With r²SCAN, we obtain for potassium dicyanamide (P-62m) (non-spin-polarized) a volume of 13 Å³ per atom. Experimentally, KC2N3 (P21/c) has a volume of 15.18 Å³/atom (diffraction).